tetragonal Ru2IrSi3 (space group #123) / HSE06 / mean density of states in a window of roughly ±0.2 eV centred on E_F 0.312 states/eV per atom
PtTe2 (space group Pnnm) / optB88-vdW / mean density of states in a window of roughly ±0.2 eV centred on E_F 0.726 states/eV per atom
HfSnSe2Te2 (space group C2/m), +2% biaxial strain in the (100) plane, other dimensions held / HSE06+D3(BJ) / mean density of states in a window of roughly ±0.2 eV centred on E_F 0.292 states/eV per atom / strain energy 7.941 meV/atom / mean biaxial stress (tension positive) 2.234 GPa
cubic ErMnCo4 (space group #216) / r²SCAN / mean density of states in a window of roughly ±0.2 eV centred on E_F 0.972 states/eV per atom / spin polarization ratio near the Fermi energy -72.55 % / maximum local spin moment 3.928 μ_B
Heusler MnCo2Ge, at 5 GPa / r²SCAN / mean density of states in a window of roughly ±0.2 eV centred on E_F 0.305 states/eV per atom / mean Fermi velocity ⟨v_F⟩ 5.522 10⁵ m/s / spin polarization ratio near the Fermi energy 84.24 % / maximum local spin moment 3.208 μ_B; vs lab value: MnCo2Ge (Fm-3m) at ambient pressure: ordered moment = 3.25 μB (for Mn, XMCD)
monoclinic Cu2ZnGeSeSTe2 (space group #8), lattice parameters set to Cu2ZnSiSeSTe2 values / r²SCAN+D3(BJ)-ATM / mean density of states in a window of roughly ±0.2 eV centred on E_F 0.050 states/eV per atom
hexagonal Zr4AlAsN2 (space group #187) / LDA / mean density of states in a window of roughly ±0.2 eV centred on E_F 0.325 states/eV per atom
tetragonal Y3Co2Ga (space group #123), lattice parameters set to Sc3Co2Ga values / PBEsol / mean density of states in a window of roughly ±0.2 eV centred on E_F 0.612 states/eV per atom
TiRh5 (space group Cmmm), at 10 GPa / LDA / mean density of states in a window of roughly ±0.2 eV centred on E_F 0.992 states/eV per atom
tetragonal Au2PSe4 (space group #121), lattice parameters set to Cu2PSe4 values / LDA / mean density of states in a window of roughly ±0.2 eV centred on E_F 0.668 states/eV per atom
W (tungsten), under uniaxial strain of +2.25% in the [110] direction / MS2 / mean density of states in a window of roughly ±0.2 eV centred on E_F 0.454 states/eV per atom / mean Fermi velocity ⟨v_F⟩ 8.105 10⁵ m/s / direction-averaged Drude plasma frequency 7.507 eV / orientationally averaged ρλ figure of merit 8.465 10⁻¹⁶ Ω m²; vs lab value: W (Im-3m): product of resistivity and mean free path = 10.1 10⁻¹⁶ Ω m² (film, by Fuchs' model, Fuchs-Sondheimer fit of resistivity against thickness); unstrained W (Im-3m): plasma energy = 7 eV (infrared surface-wave interferometry)
rhombohedral Zr2CO (space group #166), lattice parameters set to Zr2CN values / PBEsol / mean density of states in a window of roughly ±0.2 eV centred on E_F 0.295 states/eV per atom / mean Fermi velocity ⟨v_F⟩ 7.015 10⁵ m/s
CrSeTe (space group P3m1) / rVV10 / mean density of states in a window of roughly ±0.2 eV centred on E_F 0.553 states/eV per atom / mean Fermi velocity ⟨v_F⟩ 4.245 10⁵ m/s / spin polarization ratio near the Fermi energy 52.63 % / maximum local spin moment 2.609 μ_B
MoP (space group P-6m2), +1.6% uniaxial strain along [1-100] / OFR2 / mean density of states in a window of roughly ±0.2 eV centred on E_F 0.413 states/eV per atom / mean Fermi velocity ⟨v_F⟩ 5.878 10⁵ m/s / strain energy 3.046 meV/atom / tension-positive uniaxial stress 4.442 GPa
Fe2In3 (space group P-3m1) / LDA (VWN) / mean density of states in a window of roughly ±0.2 eV centred on E_F 0.536 states/eV per atom / spin polarization ratio near the Fermi energy -42.90 % / maximum local spin moment 2.205 μ_B
hexagonal HfVCN (space group #187), lattice parameters set to HfNbCN values / HSE06 (remark: doubtful: the average over energy may be far from the value at the Fermi level itself, and can even change the other way) / mean density of states in a window of roughly ±0.2 eV centred on E_F 0.180 states/eV per atom
cubic ScZrRuPt (space group #216), (001)-plane biaxial strain: -1% / LDA (VWN) / mean density of states in a window of roughly ±0.2 eV centred on E_F 0.721 states/eV per atom / mean Fermi velocity ⟨v_F⟩ 4.405 10⁵ m/s
tetragonal Al4PN2Sb (space group #115) / PBEsol+D3(BJ) / mean density of states in a window of roughly ±0.2 eV centred on E_F 0.217 states/eV per atom
tetragonal ScTi2PdN (space group #140) / rev-vdW-DF2 / mean density of states in a window of roughly ±0.2 eV centred on E_F 0.574 states/eV per atom
cubic Au3Cu (space group #221), under uniaxial strain of -1.5% in the [111] direction / LDA (VWN) / mean density of states in a window of roughly ±0.2 eV centred on E_F 0.312 states/eV per atom / mean Fermi velocity ⟨v_F⟩ 8.496 10⁵ m/s
orthorhombic Ta2HfW3 (space group #65), lattice parameters set to Ta2NbW3 values / optB88-vdW / mean density of states in a window of roughly ±0.2 eV centred on E_F 0.926 states/eV per atom
hexagonal PtNi5 (space group #187), (0001)-plane biaxial strain: -1.5% / PBEsol+SOC / mean density of states in a window of roughly ±0.2 eV centred on E_F 2.006 states/eV per atom / maximum local spin moment 0.667 μ_B / maximum absolute local orbital moment 0.059 μ_B
hexagonal ZrN (zirconium mononitride) (space group #189) / r²SCAN-L / mean density of states in a window of roughly ±0.2 eV centred on E_F 0.706 states/eV per atom
GeSb (space group Fm-3m) / SCAN+rVV10 / mean density of states in a window of roughly ±0.2 eV centred on E_F 0.477 states/eV per atom